Ca4Pd3Zn intermetallic (space group Pmm2, No. 25) by DFT-PBEsol => density of states within about 0.2 eV of the Fermi level 0.487 states/eV per atom
hafnium titanium nitride (HfTi2N2) (space group Immm, No. 71) by DFT (r2SCAN) => density of states within about 0.2 eV of the Fermi level 0.388 states/eV per atom, shear modulus (Hill average) 142.2 GPa, Young's modulus (Hill average) 348.8 GPa, Poisson's ratio (Hill average) 0.227, longitudinal speed of sound in a polycrystal 7.022 km/s, transverse speed of sound in a polycrystal 4.175 km/s
CaAg6Si2 (space group P4/mmm) by DFT (LDA) => density of states within about 0.2 eV of the Fermi level 0.276 states/eV per atom
Ag2Cu5 intermetallic (space group I4/mmm, No. 139) by mBEEF => density of states within about 0.2 eV of the Fermi level 0.283 states/eV per atom
Sc6ZrSnO2 (space group Cm) by WC => density of states within about 0.2 eV of the Fermi level 1.038 states/eV per atom
thallium gallium aluminum antimonide (Tl3GaAlSb5) (space group Imm2, No. 44), biaxially strained by -0.8% in the (010) plane by DFT-PBEsol => density of states within about 0.2 eV of the Fermi level 0.068 states/eV per atom, energy relative to the unstrained cell 0.967 meV/atom, mean in-plane stress, positive in tension -0.582 GPa
TaCo2 intermetallic (space group Fd-3m, No. 227) by optPBE-vdW => density of states within about 0.2 eV of the Fermi level 1.462 states/eV per atom, spin polarisation near the Fermi level -16.25 %, largest spin moment on one atom 0.294 μB
Sc2RuIr intermetallic (space group Fm-3m, No. 225) by r2SCAN+rVV10 => density of states within about 0.2 eV of the Fermi level 0.419 states/eV per atom, mean Fermi velocity 8.050 10⁵ m/s
ZrNb2Mn intermetallic (space group P4/mmm, No. 123) by WC => density of states within about 0.2 eV of the Fermi level 0.980 states/eV per atom, mean Fermi velocity 3.439 10⁵ m/s
Co3Ga (space group Fm-3m) by DFT-PBEsol => density of states within about 0.2 eV of the Fermi level 1.176 states/eV per atom, mean Fermi velocity 2.289 10⁵ m/s, spin polarisation near the Fermi level -64.95 %, shear modulus (Hill average) 68.84 GPa, Young's modulus (Hill average) 186.4 GPa, elastic constant C11 244.5 GPa
Nb4InGaC2 (space group P-6m2), -1.6% biaxial strain in the (0001) plane by DFT (r2SCAN) => density of states within about 0.2 eV of the Fermi level 0.420 states/eV per atom, energy relative to the unstrained cell 7.283 meV/atom, mean in-plane stress, positive in tension -4.835 GPa
C40 VSi2 (space group P6222), -2% uniaxial strain along [0001] by DFT (r2SCAN) => density of states within about 0.2 eV of the Fermi level 0.504 states/eV per atom, energy relative to the unstrained cell 7.477 meV/atom, uniaxial stress, positive in tension -9.841 GPa
tin(II) telluride (space group P63/mmc, No. 194), starting from the NiAs-type structure by MS2 => density of states within about 0.2 eV of the Fermi level 0.188 states/eV per atom, mean Fermi velocity 6.146 10⁵ m/s
CoPtPdCu intermetallic (space group F-43m, No. 216) by hybrid DFT (HSE06) => density of states within about 0.2 eV of the Fermi level 0.475 states/eV per atom, spin polarisation near the Fermi level -63.22 %, largest spin moment on one atom 2.360 μB
MgCdCo2Ni2In2 (space group P-4m2, No. 115) by DFT (LDA) => density of states within about 0.2 eV of the Fermi level 0.546 states/eV per atom, largest spin moment on one atom 0.000 μB, spin polarisation near the Fermi level 3.48 %
NbMnAl (space group P63/mmc), on the lattice of NbMnGa by HISS => density of states within about 0.2 eV of the Fermi level 0.393 states/eV per atom, spin polarisation near the Fermi level 10.48 %, largest spin moment on one atom 3.864 μB
titanium niobium germanide (TiNb2Ge) (space group Cmcm, No. 63) by DFT-PBEsol => density of states within about 0.2 eV of the Fermi level 0.758 states/eV per atom, shear modulus (Hill average) 55.02 GPa, Young's modulus (Hill average) 148.9 GPa, Poisson's ratio (Hill average) 0.353, longitudinal speed of sound in a polycrystal 5.568 km/s, transverse speed of sound in a polycrystal 2.654 km/s
Ru2Rh2Co intermetallic (space group R3m, No. 160) by BEEF-vdW => density of states within about 0.2 eV of the Fermi level 1.247 states/eV per atom, spin polarisation near the Fermi level -10.33 %, largest spin moment on one atom 1.620 μB
UCu2Si2 (space group P4/nmm) by DFT-PBEsol => density of states within about 0.2 eV of the Fermi level 1.550 states/eV per atom, spin polarisation near the Fermi level 78.85 %, largest spin moment on one atom 1.885 μB [observed: UCu2Si2 (I4/mmm): ordered moment = 2 μB (for U, neutron powder diffraction)]
Sb2NaTe4 (space group P3m1) by DFT (r2SCAN) => density of states within about 0.2 eV of the Fermi level 0.451 states/eV per atom
zinc peroxide (space group P42/mnm, No. 136) by TPSS => density of states within about 0.2 eV of the Fermi level 0.830 states/eV per atom
TaCu2 intermetallic (space group Fd-3m, No. 227), biaxially strained by +0.8% in the (110) plane by DFT (r2SCAN) => density of states within about 0.2 eV of the Fermi level 1.769 states/eV per atom, energy relative to the unstrained cell 1.196 meV/atom, mean in-plane stress, positive in tension 1.874 GPa
SnWS3Se (space group R3m, No. 160) by r2SCAN+D3(BJ) => density of states within about 0.2 eV of the Fermi level 0.069 states/eV per atom
BaCuZn2 (space group Cmcm) by DFT (r2SCAN) => density of states within about 0.2 eV of the Fermi level 0.459 states/eV per atom